LDA predicts that rock-salt gallium mononitride (space group Fm-3m, cubic) has a transverse elastic wave velocity in the polycrystal of 4.671 km/s and an elastic Debye temperature θD of 732.6 K. Measurements on GaN (P63mc) find a transverse speed of sound of 4.44 km/s (from the single-crystal elastic constants). Measurements on GaN (wurtzite, P63mc) find a Debye temperature of 600 K. PBEsol gives trigonal Nb2N3 (space group P-3m1, trigonal) an E_f of -0.96 eV/atom.